Computed values

When InGa3As2Sb2 (Pm) (-2% biaxial strain in the (001) plane) is calculated with DFT-PBE, the mean atomic volume is 27.7 Å³ per atom.
We ran DFT-PBE on ordered Si0.5Ge2.5N4 (Pm) and found that its unit cell dimension a is 8.039 Å, its b is 3.081 Å, its c is 8.054 Å, its D_calc is 4.833 g/cc, its mean nearest-neighbour distance is 1.821 Å and its lattice parameter β (conventional cell) is 119.9 deg.
When kesterite copper zinc tin selenide (uniaxial strain ∥ [001]: -3%) is calculated with DFT-PBE, the strain energy is 2.869 meV per atom and the tension-positive uniaxial stress is -1.197 GPa.
When CoPt2PdSi4 (Pm) ((100) plane strained biaxially by +1%) is calculated with PET-OMat-S (machine-learned potential), the mean atomic volume is 14.5 Å³ per atom.
We ran HSE06@PBE on ordered Si2.5Ge0.5C2 (I-4) and found that its theoretical direct gap Eg,dir is 1.805 eV.
When Mg2ZnO3 (P-3m1) (+2% biaxial strain in the (0001) plane) is calculated with DFT-r2SCAN (remark: without LO-TO splitting), the highest phonon wavenumber at q = 0 (without LO–TO splitting) is 637 cm^-1.
When B3AlP2Sb2 (Amm2) (+3.6% shear strain between [100] and [010]) is calculated with DFT-PBE, the mean density of states in a window of roughly ±0.2 eV centred on EF is 0.166 states/eV per atom, the strain energy is 2.947 meV per atom and the shear stress τ is 1.549 GPa.
When PbSrSn2O6 (P4mm) is calculated with SevenNet-0 (machine-learned potential) (remark: without LO-TO splitting), the highest phonon wavenumber at q = 0 (without LO–TO splitting) is 678 cm^-1.
We ran DFT-r2SCAN on anti-Ruddlesden-Popper Ca4Sb2O and found that its mean atomic volume is 25.7 Å³ per atom. In experiments on it, the volume is 25.53 Å³/atom (diffraction).
We ran DFT-r2SCAN on a sheet of FeI2 and found that its WF is 5.09 eV.
We ran DFT-r2SCAN on Zr3GeO8 (P4/mmm) and found that its lowest zone-centre optic mode frequency (negative when imaginary) is -360.9 cm^-1.
When GaAl2N3 (Cm) (-3.6% uniaxial deformation along [100], cell otherwise fixed) is calculated with PBE+D3(BJ), the theoretical direct gap Eg,dir is 3.426 eV. Experiment gives GaAl2N3 (alloy, P63mc) a band gap of 4.87 eV (film, optical transmittance and reflectance).
When TaMo3Se8 (Imm2) ((010) plane strained biaxially by +1%) is calculated with r2SCAN+rVV10 (remark: doubtful), the mean density of states in a window of roughly ±0.4 eV centred on EF is 0.249 states/eV per atom.
We ran PBE+D3(BJ) on ordered WSe0.5Te1.5 (P3m1) and found that its D_calc is 9.942 g/cc, its mean nearest-neighbour distance is 2.664 Å, its unit cell dimension a is 3.442 Å, its c is 13.50 Å and its average of the 6 shortest interatomic distances from the W site is 2.678 Å.
We ran DFT-r2SCAN on NaMnInF6 (P321) and found that its net magnetic moment μ is 0.56 μB/atom.
We ran DFT-PBEsol on Si2CGe (Pm) (at 3 GPa) and found that its theoretical energy band gap is 0.00 eV.
We ran DFT-PBEsol on PbGe4 (I-4m2) ((001) in-plane biaxial strain of +3.6%, no out-of-plane cell relaxation) and found that its mean nearest-neighbour distance is 2.599 Å, its shortest Pb–neighbor distance in the first coordination shell is 2.741 Å and its distance from Pb to its farthest first-shell neighbor is 2.744 Å.
We ran DFT-PBE on ScInO3 (R32) ((0001) plane strained biaxially by +2%) and found that its mean atomic volume is 13.0 Å³ per atom.
We ran DFT-PBEsol on AgIn2Sn2 (I4/mmm) (uniaxial strain ∥ [110]: +1%) and found that its mean density of states in a window of roughly ±0.2 eV centred on EF is 0.418 states/eV per atom and its tension-positive uniaxial stress is 0.434 GPa.
When Na2ZnSnO4 (P-1) is calculated with DFT-PBEsol, the D_calc is 5.310 g/cc, the mean nearest-neighbour distance is 2.163 Å, the unit cell dimension a is 6.292 Å, the b is 7.203 Å and the c is 7.219 Å.
We ran HSE03 on LaBiSc2O6 (P4/mmm) and found that its theoretical energy band gap is 2.57 eV.
When AuSn2Sb2 (Aea2) is calculated with SevenNet-0 (machine-learned potential), the mean atomic volume is 26.9 Å³ per atom.
When Li4MnVO6 (C2/c) is calculated with DFT-r2SCAN, the theoretical gap between occupied and unoccupied bands at the sampled k-points (may overestimate the band gap, reported as 0 below 0.1 eV) is 0.57 eV.
When Nb3Mo3AgAl (Pmm2) (uniaxial strain ∥ [010]: +1.2%) is calculated with DFT-r2SCAN, the theoretical energy band gap is 0.00 eV.
We ran DFT-PBE on CoAu2Cu (C2/m) (at 12 GPa) and found that its mean density of states in a window of roughly ±0.2 eV centred on EF is 0.917 states/eV per atom, its spin polarisation near the Fermi level is -69.73 % and its largest atomic spin magnetic moment is 1.627 Bohr magnetons.
When a sheet of ordered WSe1.5Te0.5 (uniaxial strain εyy = +1.5%, y in-plane and ⊥ shortest lattice vector) is calculated with DFT-r2SCAN, the theoretical energy band gap is 1.44 eV.
When TaNbC (P-3m1) ((11-20) plane strained biaxially by -1.5%) is calculated with optB86b-vdW, the average in-plane stress (tensile positive) is -7.636 GPa.
When Cs2LiGaH4F2 (C2/m) is calculated with DFT-PBEsol (remark: without LO-TO splitting), the highest phonon wavenumber at q = 0 (without LO–TO splitting) is 1492 cm^-1.
When Al4HfTiO10 (Amm2) is calculated with LAK, the directional harmonic mean hole mass ⟨1/mh*⟩⁻¹ is 1.081 m_0.
We ran DFT-PBEsol on monoclinic WO3 (P21/c) (+1% biaxial strain in the (001) plane) (remark: doubtful) and found that its me* is 0.36 m_0. Experiment gives unstrained WO3 (P21/c) an electron mass of 0.9 m_e (298 K, approximate value).
We ran DFT-r2SCAN on Li3Ni4O4F3 (I4/mmm) and found that its largest atomic spin magnetic moment is 1.610 Bohr magnetons.
We ran HSE06@PBE on cubic perovskite KMgF3 (Pm-3m) and found that its theoretical direct gap Eg,dir is 9.433 eV.